Simulation summary

Formula	Space group	observed	Method	Formation energy per atom [eV/atom]
Y2SiSe	Cmcm	-	r2SCAN+rVV10	-1.51
enargite-type Cu3PSe4	-	-	r²SCAN	-0.21
ScAlCO	R-3m, #166	-	r²SCAN	-1.92
Sr3CoNbO7	Aea2	-	r²SCAN	-2.77
inverse perovskite Sr3GeO	Pnma, #62	-	r2SCAN+rVV10	-1.64
CaLa2SnN	P4/mmm, #123	-	r²SCAN	-1.14
Li2SnS3	C2/c, #15	-	r2SCAN+rVV10	-1.07
Mg2SiO4	Cmc2_1, #36	Mg2SiO4 (Pnma): formation enthalpy -2177 kJ/mol (298 K, Kubaschewski's thermochemical tables)	r²SCAN	-2.87
xifengite (Fe5Si3)	-	formation enthalpy -245 kJ/mol (298 K)	r²SCAN	-0.24
ZnW2O6	Pmn2_1, #31	-	r2SCAN+U	-1.94
AgRhS2	P2_1/m, #11	-	r²SCAN	-0.47
TiVO3	R3c, #161	-	r²SCAN	-2.98